Fe4Ga4N in I4/mmm | DFT (PBEsol) | magnetic moment 0.3 μB/atom
Cd2Zn3Ga3 in R32, +2% biaxial strain in the (0001) plane | HSE06 hybrid DFT | computed E_gap 0.0 eV
VPt2S6 in C2/m | HSE06 hybrid DFT | largest local magnetic moment (spin contribution) 1.106 Bohr magnetons
oxygen in C2/m, P = 4.5 GPa | HSE06+D3(BJ) | computed lowest direct band-gap energy E_dir 1.865 eV
Ni2CoGe in P4/mmm | r2SCAN+rVV10 (remark: doubtful) | bulk modulus 200 GPa
YScSe in P4/nmm, +1.6% biaxial strain in the (001) plane | DFT-LDA | computed E_gap 0.0 eV
ordered Al2Zr0.5Ti0.5O5 in Amm2 | DFT (PBEsol) | hole effective mass mh* harmonically averaged over directions 1.078 m₀
W4BC in P2/c | r2SCAN meta-GGA | DOS near EF (about ±0.4 eV) 0.419 states/eV per atom
ordered TiS1.25Te0.75 in Pm | vdW-DF-C09 | DOS near EF (about ±0.4 eV) 0.410 states/eV per atom
ordered ZrPtSe2.5Te1.5 in Pm, -1.6% strain applied along the [100] axis | OFR2 | DOS near EF (about ±0.4 eV) 0.243 states/eV per atom
Sn4C2AsSe in P-6m2 | HSE06 hybrid DFT | formation energy from the elements 0.7 eV atom⁻¹
Sc3As2Se in P-3m1, on the lattice of Sc3As2S | PET-MAD-S 1.6 (machine-learned potential) | bulk modulus 97 GPa
Ga2Co2Sc in I4/mmm | PET-OMat-S (machine-learned potential) | lowest zone-center optical phonon frequency (negative if imaginary) 81.27 1/cm
ordered InAl0.5Ga0.5Se3 in P1, +2.25% strain applied along the [001] axis | PBEsol0 | computed lowest direct band-gap energy E_dir 2.520 eV
Al4NiCo2Ru in P4/mmm | DFT (PBEsol) | DOS near EF (about ±0.2 eV) 0.471 states/eV per atom | Hill shear modulus 110.2 GPa | E_Hill 277.6 GPa | C11 304.2 GPa | C12 132.8 GPa | C13 140.4 GPa
TiNi2Zn in P4/mmm | HSEsol | bulk modulus 170 GPa
CsAs4N3O6 in P6/mmm | HSE06+D3(BJ) | computed E_gap 4.1 eV
C14H14N4O6 in P-1, +2.4% strain along the [010] axis, no transverse cell relaxation | rVV10 | energy difference ΔE with respect to the unstrained lattice 1.008 meV/atom | uniaxial stress σ (positive in tension) 1.486 GPa
AlCoFe2C in P4/mmm | PET-OMat-S (machine-learned potential) | formation energy from the elements -0.2 eV atom⁻¹
KNaNb2O6 in Amm2 | DFT (PBEsol) | Debye temperature ΘD from the average sound velocity 518.6 K; vs expt.: KNaNb2O6 (alloy, Amm2): Debye temperature 513.1 K (from elastic constants, ultrasonic interferometry at 2.7-10.8 GPa)
rock-salt rubidium fluoride, +2% strain along the [110] axis, no transverse cell relaxation | DFT (PBEsol) | static relative permittivity 7; vs expt.: unstrained RbF (Fm-3m): static permittivity 6.5 (table mostly at 300 K)
Ca4Mn3Zn in Pmm2, at 3 GPa | DFT-LDA | computed E_gap 0.0 eV
Sn4HfSe10 in P-3m1, -1% equibiaxial strain in (0001) | r2SCAN+D3(BJ) | hole effective mass mh* harmonically averaged over directions 0.309 m₀ | energy difference ΔE with respect to the unstrained lattice 2.363 meV/atom | ⟨σ∥⟩ (tension positive) -1.427 GPa
AlMn8Ti3 in P3m1 | LAK (remark: doubtful: it includes the strain energy of another functional's geometry) | formation energy from the elements 0.4 eV atom⁻¹